- VOTe in Cmmm, #65, on the lattice of TaOTe: PBE mean distance to the nearest neighbour 2.294 Å, mean distance from the V site to its first shell of neighbours 2.106 Å
- Pb₂Si₃CGe₄ in R3m, #160: PBE formation energy 0.50 eV/atom
- Co₂Ni₂GeSi₃ in Pm, #6, +1% uniaxial strain along [001]: PBEsol longest distance from Si to its first shell of neighbours 2.663 Å, mean transverse strain -0.372 %
- HfTiSi₂ in P2₁/m, #11: r2SCAN+SOC (remark: doubtful: it includes the strain energy of another functional's geometry) formation energy -0.81 eV/atom
- titanium ditelluride, 2D sheet: HSEsol (remark: doubtful: this k-mesh is coarse for a metal) work function 4.90 eV
- ferroelectric LiTaO3 in R3c, +1.2% biaxial strain in the (11-20) plane: vdW-DF-cx (remark: doubtful) hole mass (harmonic mean over directions) 1.984 m_e
- matlockite-type BaFCl, at 3 GPa: HSE06@PBE theoretical band gap 6.78 eV
- MgCd₂ZnTe₄ in Cm, #8: r²SCAN volume 33.1 Å³/atom
- anhydrite (CaSO4) in Cmcm, -0.8% biaxial strain in the (001) plane: AM05 electron effective mass 0.53 m_e
- Sr₃PbF₈ in Cmmm, #65: PET-MAD-S 1.6 (machine-learned potential) lowest optical phonon at the zone centre (negative if imaginary) 63.16 cm⁻¹
- cubic SrTiO3 in Pm-3m: PET-OMAD-S+D3(BJ) (machine-learned potential) volume 11.5 Å³/atom [experiment: volume 11.91 Å³/atom (diffraction)]
- Cd5S3Se2 in R3m, at 4 GPa: vdW-DF2 hole mass (harmonic mean over directions) 0.205 m_e